Computed values

compound; space group; case; functional; remark; result; experiment
CaGa2Si2As2; R-3m; -; r2SCAN+rVV10; -; calculated band gap 0.42 eV; -
GeF₂; P2₁2₁2₁, #19; (100) face; r2SCAN+D4; -; surface energy γ 0.20 J/m²; -
Mg₆As₃P; P4₂/nmc, #137; -; r2SCAN+rVV10; -; volume per atom 23.1 Å3/atom; -
Rb4RuF6; R-3c; -; r2SCAN, of the electrons alone, at long wavelengths; -; "n 1.519; birefringence Δn 0.019"; -
HoBO₃; R-3c, #167; (10-17) face; r²SCAN; perhaps lowered by a distortion; surface energy γ 1.06 J/m²; -
Hf₂SiSe; P6₃/mmc, #194; -; GGA-PBEsol; -; "G 56 GPa; E 146 GPa"; -
Hf₂LiS₄; Fd-3m, #227; -; G0W0 from r2SCAN; -; "band narrowing at EF from r2SCAN to G0W0 2 %; occupied bandwidth from G₀W₀ on top of r²SCAN 0.81 eV; G0W0 quasiparticle weight at the Fermi level (r2SCAN starting point) 0.63"; -
Sc₂Cu₃YS₆; P2/m, #10; -; r²SCAN; -; magnetization M 0.00 μ_B/atom; -
In₅CuK₄Se₁₀; I-4, #82; -; r2SCAN+rVV10; -; formation enthalpy -0.93 eV/atom; -
V₉CON₇; P-6m2, #187; -; r²SCAN; -; calculated band gap 0.00 eV; -
V₄O₅; I4/m, #87; -; r²SCAN; -; "G 100 GPa; E 255 GPa"; -
Y₃S₄; Pm-3m, #221; -; r2SCAN, from the Fermi surface; -; direction-averaged plasma frequency 3.87 eV; -
Hf₂BO₈P; I-4m2, #119; temperature: 300, grain: 20, mass of: B, mass: 31.0; Boltzmann equation in r2SCAN, with B's mass set to 31; -; "coherence fraction κC/(κP + κC) at 300 K from r2SCAN BTE calculations with one element's mass modified 2.00 %; four-phonon scattering fraction for heat-carrying modes at 300 K from the Boltzmann transport equation with r2SCAN and an altered atomic mass for one element 3.0 %; mean free path above which phonons carry half of the heat at 300 K (Boltzmann transport equation, r²SCAN, altered mass for one element) 90.3 nm; a-axis lattice thermal conductivity κ_lat at 300 K with mass substitution on one element (r2SCAN, phonon BTE) 15.97 W/m-K; κL along b at 300 K (r2SCAN, phonon BTE, modified mass for one element) 15.97 W/m-K; c-axis lattice thermal conductivity at 300 K from the Boltzmann transport equation in r2SCAN with the atomic mass of one element altered 18.23 W/m-K"; -
VNaO₃; R3c, #161; (11-20) face; r²SCAN; -; surface energy γ 0.75 J/m²; -
Mg₉Y; P-6m2, #187; -; r²SCAN; -; K0 38 GPa; -
cubic GeTe; Fm-3m; -; r²SCAN; -; "G 46 GPa; E 106 GPa"; "GeTe (R3m): shear modulus 23.4 GPa (ultrasonic pulse-echo time of flight); GeTe (rhombohedral, R3m): Young's modulus 58.5 GPa (ceramic, 300 K, derived from ultrasonic sound velocities)"
Zn4GeTe5; P3m1; temperature: 300; r2SCAN+rVV10; -; c-axis lattice thermal conductivity at 300 K from the Boltzmann transport equation with r2SCAN 2.52 W/m-K; -
CuAuAs2Te2; Cc; -; HSE; -; calculated band gap 0.73 eV; -
NbSbO5; Cc; temperature: 300; HSE; -; "κL along the highest-κL direction (BTE, HSE06, 300 K) 17.43 W/m-K; isotropic average of κl at 300 K in the absence of isotopic disorder (HSE06 Boltzmann transport calculation) 13.53 W/m-K; τ_4ph⁻¹/τ_tot⁻¹ for heat-carrying phonons at T = 300 K (HSE06, Boltzmann equation) 3.0 %; MFP below which phonons contribute 50% of κ_lat at 300 K (HSE06, BTE) 75.0 nm; a-axis lattice thermal conductivity at 300 K (BTE, HSE06) 9.86 W/m-K; lattice contribution to the thermal conductivity along b at 300 K (Boltzmann transport, HSE06 hybrid functional) 14.27 W/m-K"; -
chalcopyrite GaCuS₂; I-42d, #122; -; r²SCAN; -; "density 4.41 g/cc; signed distance to the hull of all other phases (positive above) -68 meV atom⁻¹; atomization energy per atom 3.87 eV/atom"; density 4.35 g/cm³ (gallite, calculated from X-ray cell)
Zn₃Cs₂Se₄; Ibam, #72; temperature: 300; r²SCAN; -; "maximum directional lattice thermal conductivity at 300 K from the Boltzmann transport equation with r2SCAN 1.30 W/m-K; isotopically pure average lattice thermal conductivity at 300 K (r2SCAN, BTE) 1.13 W/m-K; four-phonon scattering rate of heat-carrying phonons normalized to their total rate at 300 K (Boltzmann equation, r2SCAN functional) 13.0 %; Λ at κ_cum/κL = 0.5 (r2SCAN phonon BTE, 300 K) 13.6 nm; aa component of the lattice thermal conductivity tensor at 300 K (BTE with r2SCAN force constants) 1.30 W/m-K; lattice thermal cond. κ_latt ∥ b (T = 300 K, r2SCAN, Boltzmann eq.) 1.24 W/m-K"; -
Bi₂As; Imma, #74; -; r2SCAN+rVV10, from the Fermi surface; -; direction-averaged plasma frequency 3.25 eV; -
Bi₄AlGaCs₄; P2₁/m, #11; start: r²SCAN; GW (G0W0 from r2SCAN); -; calculated band gap 1.62 eV; -
SbOCl; P2₁/c, #14; -; r2SCAN+rVV10; -; formation enthalpy -1.32 eV/atom; SbOCl (monoclinic, P21/c): formation enthalpy -374 kJ/mol
CuBaCsO₂; Pnma, #62; -; r2SCAN+U; -; "density 5.41 g/cc; signed distance to the hull of all other phases (positive above) 5 meV atom⁻¹"; -
ScSbS₃; P2₁/m, #11; -; r2SCAN+rVV10; -; K0 36 GPa; -
Nb₄TiHfO₈N₄; C2/m, #12; -; HSE; -; magnetization M 0.00 μ_B/atom; -
In₂Zn₄O₇; P6₃/mmc, #194; -; r2SCAN+rVV10; -; K0 155 GPa; -
Sr3Hf2S7; Cmc21; no spin; r2SCAN+rVV10; -; "density 4.76 g/cc; atomization energy per atom 5.54 eV/atom"; -
LaCa₂GeN; P4/mbm, #127; -; r²SCAN; -; formation enthalpy -1.09 eV/atom; -
Ru₃BaGe₂; P6/mmm, #191; -; r²SCAN; -; volume per atom 18.6 Å3/atom; -
InIr₆HfB; P4/mmm, #123; -; r2SCAN, with independent particles; -; "extinction coefficient k of the film at 193 nm 2.05; thin-film refractive index (n) at λ = 193 nm 1.93; film thickness required to reach an optical density of 3 at 193 nm 52 nm"; -